First-principles data

Calculations on NaAuCl₂ (P4/mmm, #123) with WC yield a formation energy per atom of -1.01 eV/atom.
With PET-OMat-S (machine-learned potential), we obtain for InBi (P4/nmm) (-2.4% uniaxial strain along [001]) a cell volume per atom of 31.2 Å3/atom. Experiment gives unstrained InBi (P4/nmm) a volume of 29.88 Å³/atom (diffraction).
With AM05, we obtain for Sn (Ia-3) a computed VBM–CBM gap of 0.00 eV. Experiment gives Sn (α) a band gap of 0.0 eV (300 K, direct).
With DFT-LDA, we obtain for Cs₂Cu₂Cl₃Br₃ (Cm, #8) (remark: doubtful) a cell volume per atom of 24.5 Å3/atom.
With MACE-MPA-0 (machine-learned potential), we obtain for orthorhombic LaInO3 (Pnma) (-1.5% uniaxial strain along [010]) an energy difference ΔE with respect to the unstrained lattice of 1.365 meV per atom and a uniaxial tensile stress (negative in compression) of -2.058 GPa.
Calculations on Cs₃ZnBr₅ (I4/mcm, #140) with hybrid DFT (HSE06) yield a computed VBM–CBM gap of 4.98 eV.
Calculations on wurtzite MgTe (P63mc) (-2.4% biaxial strain in the (0001) plane) with DFT (PBE) yield a cell volume per atom of 33.4 Å3/atom. As measured, unstrained MgTe (P63mc) has a volume of 32.42 Å³/atom (diffraction).
With PET-MAD-S 1.6 (machine-learned potential), we obtain for ε-FeSi (P2₁3, #198) a longitudinal sound velocity vl (polycrystalline) of 7.787 km s⁻¹, a transverse elastic wave velocity in the polycrystal of 4.537 km s⁻¹ and an elastic Debye temperature θD of 679.8 K. Measurements on FeSi (P213) find a Debye temperature of 680 K (single crystal, from elastic constants, from measured low-temperature elastic constants).